Computed values

According to MACE-MPA-0 (machine-learned potential), Sr2HfTiO6 (space group I4/m) (+3% shear strain between [001] and [110]) has an elastic strain energy of 2.622 meV atom⁻¹ and a stress in shear of 2.615 GPa.
At the HSE06 level, cubic K3SeO4F (space group P-43m) shows a volume of 19 Å^3/atom.
In the lab, La3Au3Sb4 (I-43d) shows a band gap of 0.15 eV (polycrystal, optical reflectivity). According to ωB97X, cubic La3Au3Sb4 (space group I-43d) has a computed band-gap energy of 4.4 eV.
According to HSE06, trigonal MnNiTe2O8 (space group P-3m1) (remark: doubtful: the run may have ended in a false, metastable or unconverged electronic or spin state) has a highest spin moment of any atom of 2.810 μ_B.
According to MVS, monoclinic HfZrSeO5 (space group Pm) (under uniaxial strain of -0.5% in the [010] direction) has a computed band-gap energy of 1.4 eV.
At the SevenNet-l3i5 (machine-learned potential) level, orthorhombic TiNbMoCu (space group Pmmm) (+1% isotropic strain within the (001) plane) shows an elastic strain energy of 1.120 meV atom⁻¹ and an average in-plane stress (σxx + σyy)/2 (tensile > 0) of 1.109 GPa.
According to r²SCANh, monoclinic BaCaSeTe (space group Cm) (remark: doubtful: it includes the strain energy of another functional's geometry) has a relative energy vs. R3m ordering of 11.88 meV atom⁻¹.
According to HSE06, tetragonal SnCdTe2 (space group P-4m2) has a computed band-gap energy of 0.4 eV.
According to r²SCAN+rVV10, rhombohedral C4Cl3CoO4Ge (space group R3) (keeping the C4Cl3CoO4Sn lattice) has an electron effective mass m* of 2.56 mₑ.
According to r2SCAN, VPd7Ge2 (space group I4/mmm) has a magnetic moment of 0.2 Bohr magnetons per atom.
At the SCAN level, orthorhombic CrMn3Ni2 (space group Amm2) (at a pressure of 8 GPa) shows a density of states within about 0.2 eV of the Fermi energy of 1.196 states/eV per atom.
At the vdW-DF2 level, W2VS5Te (space group P3m1) shows a magnetic moment of 0.1 Bohr magnetons per atom.